- CaTiZnGa (#216): SCAN+rVV10 cell volume per atom 19.1 Å³ per atom
- B2PSb (#160), +1.5% biaxial strain in the (0001) plane: HSE calculated Eg^dir 2.009 eV
- CrC2 (#191), on the lattice of CrB2: OFR2 N(E) within ~0.2 eV of EF 0.442 states/eV per atom, Fermi-surface average of vF 4.943 10⁵ m/s, spin polarization ratio near the Fermi energy 20.16 %, largest on-site spin moment 2.596 μ_B
- ordered W0.75Mo0.25 (#65): MS-PBEl calculated bandgap energy 0.00 eV
- CdZn3Te3Se (#25): Stillinger-Weber (force field) bulk modulus K 59 GPa
- Al3N2As (#119): DFT-LDA cell volume per atom 13.4 Å³ per atom
- H4PbNCl3 (#146), +3.38% shear strain between [1-100] and [0001]: r²SCAN minimum optical phonon frequency ω_min at the Γ point (imaginary modes negative) 57.14 cm⁻¹, ⟨ε∞⟩ 3.277, zero-frequency electronic refractive index (directional average) 1.810
- NiAuPb2 (#164), -1.2% biaxial strain in the (10-10) plane: DFT-LDA calculated bandgap energy 0.00 eV
- Fr2CdH4 (#139), +1.8% shear strain between [001] and [110]: PET-MAD-S 1.6+D3(BJ) (machine-learned potential) (remark: doubtful: it relaxed to a cell whose proportions differ from the given one's by over 8%; without LO-TO splitting) highest phonon wavenumber at q = 0 (without LO–TO splitting) 1177 cm⁻¹
- SrAgSi3 (#107): r²SCAN cell volume per atom 19.7 Å³ per atom
- CuAu3I4 (#215): PBEsol+SOC (remark: doubtful: it includes the strain energy of another functional's geometry) ΔH_mix relative to CuI (F-43m) and AuI (F-43m) 5.033 meV/atom
- CuSc3P2Te2 (P-4m2): PET-OMat-S+D3(BJ) (machine-learned potential) (remark: doubtful: it relaxed to a cell whose proportions differ from the given one's by over 8%) heat of formation -0.77 eV/atom
- MgLa3N (#221): TM N(E) within ~0.2 eV of EF 0.911 states/eV per atom
- Cd2ZnSe2Te (#119): PET-OMAD-S+D3(BJ) (machine-learned potential) cell volume per atom 27.0 Å³ per atom
- Mo6SnPt (Pm-3): GGA-PBEsol G_Hill 111.5 GPa, Young's modulus (Voigt–Reuss–Hill average) 293.0 GPa, maximum phonon frequency at Γ (simulation cell) 255.7 cm⁻¹, ΔH_mix relative to Mo3Sn (Pm-3n) and Mo3Pt (Pm-3n) -7.049 meV/atom, ν_VRH 0.314, polycrystalline longitudinal sound velocity 5.918 km/s
- Mo3Pt2Cu3 (#115): GGA-PBEsol electron-phonon resistivity at 300 K 32.2 μΩ cm
- LiCuS (P63/mmc): vdW-DF2 (remark: without LO-TO splitting) highest phonon wavenumber at q = 0 (without LO–TO splitting) 318 cm⁻¹
- MgTaRu2 (#123): MACE-MPA-0 (machine-learned potential) (remark: without LO-TO splitting) highest phonon wavenumber at q = 0 (without LO–TO splitting) 310 cm⁻¹
- MoCu (#11), on the lattice of MoAg: GGA-PBEsol N(E) within ~0.2 eV of EF 0.583 states/eV per atom, direction-averaged Drude plasma frequency 4.797 eV, (ρλ)_avg over directions 11.44 10⁻¹⁶ Ω m²
- KInSi (#187): GGA-PBEsol minimum optical phonon frequency ω_min at the Γ point (imaginary modes negative) 75.48 cm⁻¹
- Rb4KAgTe2H2 (#139): GGA-PBEsol (remark: doubtful: the cell and its end members may not have kept one structure) ΔH_mix relative to Rb2KTeH (P4/mmm) and Rb2AgTeH (P4/mmm) -34.02 meV/atom
- TiV5 (#10): PET-OMat-S (machine-learned potential) cell volume per atom 14.0 Å³ per atom
- SrBi2Sc2O7 (R32): MACE-MPA-0 (machine-learned potential) minimum optical phonon frequency ω_min at the Γ point (imaginary modes negative) -61.39 cm⁻¹
- Ga3AlN3Sb (#38): DFT-LDA N(E) within ~0.2 eV of EF 0.157 states/eV per atom
- ordered AlAs0.75Sb0.25 (#38): MN15-L calculated Eg^dir 1.189 eV
- TiAuAl2 (#123): r²SCAN heat of formation -0.55 eV/atom
- Mg6HgO7 (#71): r²SCAN hole eff. mass (directional harmonic avg.) 2.351 mₑ
- InGaAl4P6 (#156), -2% biaxial strain in the (0001) plane: r²SCAN (remark: without LO-TO splitting) highest phonon wavenumber at q = 0 (without LO–TO splitting) 490 cm⁻¹
- alpha-PbO (P4/nmm), -0.8% uniaxial strain along [100]: r²SCAN+rVV10 calculated bandgap energy 1.49 eV; vs expt.: PbO (P4/nmm): band gap = 1.94 eV (an indirect gap, at 300 K, by optical absorption, on a single crystal)
- Au2Ag2In (C2/m): optB88-vdW (remark: doubtful: it includes the strain energy of another functional's geometry) heat of formation -0.10 eV/atom
- Sc2InAl3N6 (#164): GAM bulk modulus K 200 GPa
- RhCuGa2 (#119): HSE elastic stiffness constant C13 94.88 GPa, elastic stiffness constant C33 237.9 GPa, elastic stiffness constant C44 65.02 GPa, ν_VRH 0.348